At the GW (G₀W₀@r2SCAN) level, cubic diamond (C) (start: r²SCAN) shows a calculated band gap of 5.76 eV. When C (Fd-3m) is measured, the band gap is 5.4 eV (diamond, 0 K).

According to HSE06, Sr<sub>32</sub>ZrV<sub>7</sub>N<sub>32</sub> (P1) has a calculated band gap of 0.71 eV.

At the r2SCANh level, Pb<sub>8</sub>Zr<sub>7</sub>MoO<sub>24</sub> (Pm-3m) shows a calculated band gap of 1.33 eV.

According to r2SCAN+rVV10, CaZrGeO<sub>5</sub> (P-1) has a calculated band gap of 4.52 eV.

According to HSE06, PbUO4 (Pbcm) has a calculated band gap of 3.28 eV.

According to HSE06, Cs<sub>3</sub>Sb<sub>2</sub>Br<sub>9</sub> (P-3m1) has a calculated band gap of 2.38 eV. In the lab, Cs3Sb2Br9 (P-3m1) shows an optical gap of 2.52 eV (powder, absorption edge).

At the r²SCAN level, 1H-CaAlSi shows a calculated band gap of 0.00 eV. In the lab, CaAlSi (P-6m2) shows a band gap of 0 eV (a metal, no gap).

According to r2SCANh, SrGeO3 (Pm-3m) has a calculated band gap of 1.98 eV. Experiment gives it a band gap of 2.8 eV (cubic perovskite).

At the r²SCAN level, UNiIr<sub>2</sub> (P4/mmm) shows a calculated band gap of 0.00 eV.

According to DD-r2SCANH, monoclinic Li<sub>2</sub>CO<sub>3</sub> has a calculated band gap of 10.31 eV. In the lab, it shows an optical gap of 7.5 eV (roughly, between 7.1 and 7.6 eV by the onset's assumed shape, at 295 K, by reflection electron energy loss spectroscopy).

At the HSE06+D3 level, GeSiSe<sub>3</sub> (P2<sub>1</sub>/c) shows a calculated band gap of 2.14 eV.

At the HSE06 level, Li<sub>2</sub>In<sub>2</sub>SiSe<sub>6</sub> (Cc) shows a calculated band gap of 2.46 eV. When it is measured, the band gap is 2.54 eV (powder).

According to HSE06, AgZn2BO4 (Pmn21) has a calculated band gap of 2.43 eV.

At the r2SCANh level, TiZn<sub>16</sub>Ge<sub>15</sub>As<sub>8</sub>P<sub>24</sub> (P1) shows a calculated band gap of 1.39 eV.

According to rev-vdW-DF2, ScInS<sub>3</sub> (Cmc2<sub>1</sub>) has a calculated band gap of 1.56 eV.

At the HSE06 level, SmLuO<sub>3</sub> (Pnma) (remark: 4f levels left out) shows a calculated band gap of 6.15 eV.

According to r²SCAN, Ti2CuAl3 (R-3m) has a calculated band gap of 0.00 eV.

At the HSE06 level, In<sub>5</sub>SnSb<sub>3</sub>Te (P1) (remark: without spin-orbit coupling) shows a calculated band gap of 0.23 eV.

At the HSE06+D3 level, RbSmGeSe4 (P212121) (remark: 4f levels left out) shows a calculated band gap of 2.45 eV. Measurements on RbSmGeSe4 (P212121) find a band gap of 2.2 eV.

At the r2SCAN+rVV10 level, PrAgAs<sub>2</sub> (Pnma) (remark: 4f levels left out) shows a calculated band gap of 0.00 eV.

According to r²SCAN, Ca26Mg(O2)27 (I4/mmm) has a calculated band gap of 3.58 eV.

At the HSE06 level, Hf<sub>15</sub>TiO<sub>32</sub> (Cm) shows a calculated band gap of 4.22 eV.

At the GW (G₀W₀@r2SCAN) level, Tb<sub>3</sub>NS<sub>3</sub> (Pnma) (start: r²SCAN) (remark: 4f levels left out) shows a calculated band gap of 2.69 eV.

At the HSE06 level, Cs<sub>2</sub>Sr<sub>2</sub>(CO<sub>3</sub>)<sub>3</sub> (I2<sub>1</sub>3) shows a calculated band gap of 6.52 eV.